Task: estimate the r²SCAN result for the (100) facet of Al9Nb2Ta [C2/m, No. 12] (4.3 Å thin film).
Answer: average nearest-neighbour interatomic distance 2.655 Å, slab thickness between the outermost nuclei 2.946 Å and minimum interatomic distance 2.609 Å

Task: estimate the r²SCAN result for a neutral missing Pt atom (V_Pt) (next to 3 Pt) in La2Pt3Sn [P63/mmc, No. 194] (36-atom supercell, referenced to the pure elements).
Answer: defect formation enthalpy ΔH_f 1.5 eV

Q: What does r²SCAN give for the (111) surface of alpha′-Ag3In [Pm-3m] (9.6 Å film)?
A: The E_vac − E_F is 4.4 eV.

Q: What does PBEsol give for the (10-10) facet of Ca3Ge2In3Ir [P-62m, No. 189] (12.6 Å thin film)?
A: The specific surface energy is 1.0 J m⁻².

Q: What does rev-vdW-DF2 give for a neutral Mo-on-Sn antisite (site 1 of 2) in NbMoSn2S8 [Pmm2] (24-atom cell, from the pure elements) (remark: doubtful: it includes the strain energy of another functional's geometry)?
A: The defect formation enthalpy ΔH_f is -2.0 eV.

Task: estimate the r²SCAN result for a neutral missing U atom (Va_U) in C2UV [Pnma, No. 62] (32-atom host supercell).
Answer: average outward relaxation of the first-neighbor shell around the defect 0.102 Å and max. displacement of host atoms 0.135 Å

Q: What does r2SCAN+rVV10 give for the (11-20) facet of Ge2NiSr [R-3m, No. 166] (8.0 Å thin film)?
A: The E_vac − E_F is 3.6 eV.

Q: What does mTASK give for Au3Cu [Pm-3m] (remark: doubtful)?
A: The DOS within ~0.2 eV of E_F is 0.232 states/eV per atom.

Task: estimate the GAM result for a neutral missing Y atom (V_Y) in Au2InY2 [P4/mbm, No. 127] (30-atom supercell, referenced to the pure elements) (remark: doubtful: it includes the strain energy of another functional's geometry).
Answer: defect formation enthalpy ΔH_f 2.1 eV

Task: estimate the SCAN result for Hf2NiSi2 [P4/mbm, No. 127].
Answer: calculated E_gap 0.0 eV

Task: estimate the r²SCAN result for the (100) facet of HfNNb2 [P4/nmm, No. 129] (9.7 Å thin film).
Answer: average nearest-neighbour interatomic distance 2.303 Å, slab thickness between the outermost nuclei 8.239 Å and minimum interatomic distance 1.970 Å

Task: estimate the r2SCAN+rVV10 result for a substitutional B impurity at the Ge site (B_Ge) (site 2 of 3) in Ge3SnTe4 [Pm, No. 6] (on 1 of 12 sublattice sites).
Answer: energy of substitution 2.4 eV

Q: What does HSE06 give for AlLaO8Ta2 [Cm, No. 8]?
A: The calculated largest spacing between adjacent energy levels near the Fermi level is 4.980 eV and the calculated E_gap (HOMO-LUMO) is 4.980 eV.

Task: estimate the r²SCAN result for the (010) facet of Ca2Cu2Ga [C2/c, No. 15] (11.1 Å thin film).
Answer: average nearest-neighbour interatomic distance 2.646 Å, slab thickness between the outermost nuclei 9.982 Å and minimum interatomic distance 2.358 Å

Task: estimate the HSE06 result for Au6Cu5In [P2/m].
Answer: DOS within ~0.4 eV of E_F 0.234 states/eV per atom

Q: What does PBEsol give for Cu3Au-type Pt3Sn?
A: The atomic volume is 16 Å³ per atom.
In experiments on it, the volume is 16.00 Å³/atom (diffraction).